CaF6Ti (No. 225) | DFT (r2SCAN) | hydrostatic pressure coefficient of the energy gap: 37.7 meV/GPa | calculated bandgap volume deformation potential αV: -2.40 eV | calculated change in the smallest direct energy gap per unit volumetric strain: -2.40 eV | bulk modulus B: 63.9 GPa [measured: bulk modulus 29 GPa (powder, 295 K, high-pressure X-ray diffraction)]
CaLa2TiO6 (P21/c) | DFT (r2SCAN) | hydrostatic pressure coefficient of the energy gap: 13.6 meV/GPa | calculated bandgap volume deformation potential αV: -2.04 eV | calculated change in the smallest direct energy gap per unit volumetric strain: -1.61 eV | bulk modulus B: 150 GPa